Calculated properties

## rock-salt ScS (space group Fm-3m)
r2SCAN+D4 results
mass density: 3.66 g/cc
DOS at the Fermi level: 0.504 per eV per atom
lab value: density 3.59 g/cm³ (pycnometry)

## Pt₅Si₂ (space group I4/mmm)
r²SCAN results
mass density: 15.47 g/cc
E_coh: 6.04 eV/atom
DOS at the Fermi level: 0.255 per eV per atom

## CuScYZn (space group P4/nmm)
GGA-PBEsol results
theoretical energy gap: 0.00 eV

## Br₄S₃Se₅ (space group Cm)
HSE results
theoretical E_g^dir: 2.12 eV

## I₁₀PtY₆ (space group P1̄)
r2SCAN+rVV10 results
magnetization M: 0.00 μ_B/atom

## Mn2O3 (space group R-3)
HSE results
average volume per atom: 10.2 Å^3/atom
lab value: Mn2O3 (Ia-3): volume 10.43 Å³/atom (diffraction)

## O₃TiY (space group R3c)
r²SCAN results
largest atomic magnetic moment: 0.65 μB
magnetization: 0.20 T
magnitude of the spin polarisation of the Fermi-level density of states: 100 %
ferromagnetic stabilization energy relative to the lowest competing magnetic order: 6 meV per magnetic atom
lab value: O3TiY (Pnma): ordered moment 0.77 μB (powder, for Ti, low temperature, neutron diffraction); O3TiY (orthorhombic GdFeO3-type perovskite, Pnma): saturation moment per atom 0.16 μB (single crystal, magnetometry)

## AsLaO₆Sr₂ (space group Fm3̄m)
r2SCANh results
formation energy from the elements: -2.71 eV/atom

## ordered MnSe₀.₄S₀.₆ (space group R3m)
HSE results
theoretical E_g^dir: 3.14 eV

## 2H-cuprous ferrite
r2SCAN+U results
average volume per atom: 11.4 Å^3/atom
lab value: volume 11.42 Å³/atom (diffraction)

## GeMn₃ (space group I4mm)
r²SCAN results
mass density: 7.16 g/cc
DOS at the Fermi level: 0.50 per eV per atom

## Li₁₁Na₄Nb₅O₂₀ (space group P2/c)
HSE results
formation energy from the elements: -2.43 eV/atom

## BiSbTi₆ (space group P4̄m2)
GGA-PBE results
formation energy from the elements: -0.25 eV/atom

## Cr(OH)F₂·H₂O (space group Cc)
r2SCAN+U+rVV10 results
largest atomic magnetic moment: 2.41 μB
magnetization: 0.00 T
ferromagnetic stabilization energy relative to the lowest competing magnetic order: -19.3 meV per magnetic atom

## Co2NiB (space group I-4)
r²SCAN results
average volume per atom: 9.2 Å^3/atom

## CdSe (space group P4/nmm)
HSEsol results
theoretical energy gap: 1.65 eV
lab value: CdSe (hexagonal (α)): band gap 1.7 eV (direct)